Simulation summary

HSE06 (with r2SCAN's spin-orbit coupling added) gives TeSe2 (C2) (gap: HSE06, wavelength: 589, thickness: 500) a calculated band gap including spin-orbit coupling of 0.69 eV and a calculated difference between the minimum direct and fundamental band gaps including spin–orbit coupling of 0.03 eV. r2SCAN's bands with HSE06's correction to the gap (with spin-orbit coupling) predicts that In2Ba3P4 (C2/c) (temperature: 600, carriers: electrons, doping: 19) has a calculated band gap including spin-orbit coupling of 1.82 eV. derived from HSE06 and from r2SCAN's bands fitted to HSE06's (with spin-orbit coupling) predicts that ZrCe4Ba5O15 (C2/m) has a calculated band gap including spin-orbit coupling of 4.12 eV. r2SCAN's bands with HSE06's correction to the gap (with spin-orbit coupling) gives BaCdO2 (Pnma) (temperature: 300, carriers: electrons, doping: 19) a calculated band gap including spin-orbit coupling of 2.28 eV. derived from HSE06 and from r2SCAN's bands fitted to HSE06's (with spin-orbit coupling) gives SnCdCs2Te4 (I-42m) a calculated band gap including spin-orbit coupling of 1.32 eV. r2SCAN's bands with HSE06's correction to the gap (with spin-orbit coupling) predicts that Sc2ZnSe4 spinel (temperature: 600, carriers: electrons, doping: 19) has a calculated band gap including spin-orbit coupling of 0.85 eV. Measurements on Sc2ZnSe4 (Fd-3m) find a band gap of 1.35 eV (powder, diffuse reflectance). r2SCAN's bands with HSE06's correction to the gap (with spin-orbit coupling) gives ordered Sr0.2Ca0.8O (C2/m) (temperature: 300, carriers: electrons, doping: 19) a calculated band gap including spin-orbit coupling of 5.15 eV. HSE06 hybrid DFT gives Ti4Sr3BaO12 (P4/mmm) a calculated band gap including spin-orbit coupling of 3.29 eV. Measurements on Ba0.25Sr0.75TiO3 (alloy, Pm-3m) find a band gap of 3.4 eV (film, UV-vis spectrophotometry). HSE06 hybrid DFT predicts that Fe2La7Li2NaO16 (Cm) has a calculated band gap including spin-orbit coupling of 3.24 eV.